Simulation summary

KAuSb in Cmcm by DFT (PBEsol) → computed Eg 0.0 eV
Co(ClO2)(ClO4)Cl in P21/m by r2SCAN+U → max. atomic moment 2.62 μB, saturation magnetisation μ_0M_s 0.00 T, energy by which FM order is favored over the best competing order -4 meV per magnetic atom
CsLi4Cl5 in Cmc2_1 by r2SCAN+rVV10 → density 2.43 g/cm^3, cohesive energy of the solid 3.49 eV per atom
K3Tb(PO4)2 in P2_1/m by G0W0@r2SCAN (remark: 4f levels left out) → computed smallest vertical QP gap minus fundamental QP gap (G₀W₀ without e–h interaction) 0.06 eV
half-Heusler YNiBi in F-43m, compare: mixture by DFT (PBE) → volume per atom (PBE) 22.81 Å³ per atom, formation energy ΔEf at the Perdew–Burke–Ernzerhof level -0.692 eV per atom
Li2Cu2Co5O10 in P-3m1, compare: mixture by DFT (LDA) → DFT-LDA bandgap Eg 0.00 eV
Gd4C2SeF2 in R-3m by DFT (r2SCAN) → net magnetic moment μ 0.0 Bohr magnetons per atom
AgIn5Se8 in P-42m by DFT (r2SCAN) → density 5.35 g/cm^3, energy relative to competing phases 1 meV atom⁻¹, cohesive energy of the solid 3.15 eV per atom
TiOF in Pca2_1 by r2SCAN+U → computed smallest valence-to-conduction band separation at the same k-point 0.73 eV
ZrCrGe in P4/nmm by DFT (r2SCAN) → ΔEf -0.6 eV per atom
Rb2As3 in Fmmm by DFT (r2SCAN) → density 3.67 g/cm^3, energy relative to competing phases -28 meV atom⁻¹, cohesive energy of the solid 2.57 eV per atom
Ca2C3 in Fdd2 by DFT (r2SCAN) → ΔEf -0.1 eV per atom
LiAg2VO4 in I-42m by hybrid DFT (HSE06) → computed smallest valence-to-conduction band separation at the same k-point 3.18 eV
Fe2Ni2SiP in P21/m by DFT (r2SCAN) → density 7.04 g/cm^3, energy relative to competing phases 148 meV atom⁻¹, cohesive energy of the solid 4.73 eV per atom, N(EF) 0.54 per eV per atom
LiMnTaO4 in Imma by r2SCAN+U → computed Eg 2.4 eV
RhSi2 in Fm-3m by DFT (r2SCAN) → bulk modulus 173 GPa
BiF3 in Ama2 by DFT (PBEsol) → net magnetic moment μ 0.0 Bohr magnetons per atom
NiCrVO7 in P1 by r2SCAN+U → computed Eg 0.8 eV
Li3Mn2P2F in I4mm by DFT (r2SCAN) → max. atomic moment 3.64 μB, saturation magnetisation μ_0M_s 0.00 T, energy by which FM order is favored over the best competing order -570.9 meV per magnetic atom
Cs3Na2Au3S4 in P2/m by r2SCAN+rVV10 → ΔEf -0.9 eV per atom
MgBe2Al2N4 in P-3m1 by DFT (PBEsol) → cell volume per atom 9 Å³ per atom
cinnabar-type HgSe by hybrid DFT (HSE06) → computed Eg 1.6 eV [measured: HgSe (F-43m): band gap = 0.0 eV (zero-gap material)]
Li2Si5B50O18 in P1 by r2SCAN+rVV10 → net magnetic moment μ 0.0 Bohr magnetons per atom
CaZnSi in P6_3/mmc by DFT (r2SCAN) → ΔEf -0.5 eV per atom
Hf3N4 in Cmc2_1 by DFT (PBE) → cell volume per atom 18 Å³ per atom [measured: Hf3N4 (I-43d): volume = 10.75 Å³/atom (diffraction)]
PdBrCl in P-1 by rev-vdW-DF2 → ΔEf -0.4 eV per atom
ThGe2O6 in C2/m by hybrid DFT (HSE06) → ΔEf -2.4 eV per atom
MnFe2O4 in Cm by r2SCAN+U → ΔEf -1.8 eV per atom [measured: MnFe2O4 (Fd-3m): formation enthalpy = -1226.3 kJ/mol (298 K)]
Sr2SiSe4 in P2_1 by HSEsol → computed Eg 3.3 eV
NaFe2AsN in Cmcm by DFT (r2SCAN) → computed Eg 0.0 eV
Sr2FeInO5 in Ima2 by hybrid DFT (HSE06) → computed smallest valence-to-conduction band separation at the same k-point 3.28 eV
LiO3 in Cmcm by DFT (r2SCAN) → computed Eg 1.4 eV